- ordered In0.8Ga0.2As0.4Sb0.6 [Cm], lead at the indium position (site 3 of 4), 1 in 12: r²SCAN lattice constant a 14.74 Å, lattice constant b 4.482 Å, lattice constant c 10.98 Å, mean distance from the doped site to its 4 nearest neighbours 2.882 Å, change in volume per atom 1.298 %
- AlGa5N6 [P3m1], carbon at the nitrogen position (site 2 of 6), 1 in 24: PBEsol lattice constant a 3.169 Å, lattice constant c 15.53 Å, mean distance from the doped site to its 4 nearest neighbours 1.955 Å, change in volume per atom 0.436 %
- ordered ZnSe0.5Te0.5 [P3m1]: PBEsol lattice constant a 4.132 Å, lattice constant c 6.793 Å, density 5.577 g/cm³, mean distance to the nearest neighbour 2.488 Å, shortest distance between two atoms 2.438 Å
- Co2La2O3Se2 [I4/mmm]: PBEsol (remark: not the ground state) lattice constant a 3.989 Å, lattice constant c 18.13 Å, density 6.927 g/cm³, mean distance to the nearest neighbour 2.290 Å, shortest distance between two atoms 1.994 Å; vs experiment: a = 4.071, c = 18.425 Å (295 K, powder X-ray diffraction)
- AuCaAs [P6_3/mmc], lanthanum at the calcium position, 25% La: r²SCAN lattice constant a 4.415 Å, lattice constant c 8.124 Å, mean distance from the doped site to its 12 nearest neighbours 3.290 Å, change in volume per atom 1.865 %
- Cd2CaC3N6 [C2/m], oxygen at the nitrogen position (site 1 of 2), 5.56% O: r²SCAN lattice constant a 6.240 Å, lattice constant b 10.90 Å, lattice constant c 5.369 Å, mean distance from the doped site to its nearest neighbour 1.217 Å, change in volume per atom 1.931 %
- VNbCN [P3m1], Pb substituting for Nb, 11.1% Pb: PBE lattice constant a 2.972 Å, lattice constant c 5.328 Å, mean distance from the doped site to its 6 nearest neighbours 2.397 Å, change in volume per atom 2.614 %
- AlAgSSe [R3m], zinc at the aluminum position, under +3% of biaxial strain in the (0001) plane (on the ordered crystal's own axes), 14.3% Zn: PBE lattice constant a 4.208 Å, lattice constant c 19.61 Å, mean distance from the doped site to its nearest neighbour 2.247 Å, change in volume per atom 0.172 %
- ZnIr2Si2 [P-3m1]: PBE lattice constant a 4.001 Å, lattice constant c 5.495 Å
- hafnon (HfSiO4): PBEsol lattice constant a 6.582 Å, lattice constant c 5.966 Å, density 6.953 g/cm³, mean distance to the nearest neighbour 1.711 Å, shortest distance between two atoms 1.630 Å; vs experiment: a = 6.58, c = 5.98 Å (hafnon, zircon type, X-ray diffraction), density = 7 g/cm³ (tetragonal, 298 K)
- Mg2Sr Laves phase, zirconium at the strontium position, 8.33% Zr: PBE lattice constant a 6.394 Å, lattice constant c 10.31 Å, mean distance from the doped site to its 16 nearest neighbours 3.656 Å, change in volume per atom -2.994 %
- AlN [Fm-3m]: r²SCAN lattice constant a 4.034 Å, density 4.149 g/cm³, mean distance to the nearest neighbour 2.017 Å, mean distance from N to its 6 nearest neighbours 2.017 Å; vs experiment: a = 4.045 Å (powder); AlN (hexagonal, P63mc): density = 3.26 g/cm³ (theoretical)
- antifluorite Na2Te: PBE lattice constant a 7.321 Å; vs experiment: a = 7.329 Å (antifluorite)
- ordered CuS0.5Se0.5 [P3m1], antimony at the selenium position (site 3 of 3), 16.7% Sb: PBE lattice constant a 3.873 Å, lattice constant c 17.36 Å, mean distance from the doped site to its 5 nearest neighbours 2.618 Å, change in volume per atom 0.745 %
- MoTiSe2Te2 [P-6m2], arsenic at the selenium position, under -0.8% of biaxial strain in the (0001) plane (on the ordered crystal's own axes), 1 in 8: PBE+D3(BJ) lattice constant a 3.381 Å, lattice constant c 13.24 Å, mean distance from the doped site to its 3 nearest neighbours 2.560 Å, change in volume per atom -0.865 %
- NaK2Cl3 [P-3m1], selenium at the chlorine position (next to 6 K), under +1.5% of biaxial strain in the (0001) plane ({111} on the underlying cubic axes), 8.33% Se: PBEsol lattice constant a 4.314 Å, mean distance from the doped site to its 6 nearest neighbours 3.204 Å, change in volume per atom 1.785 %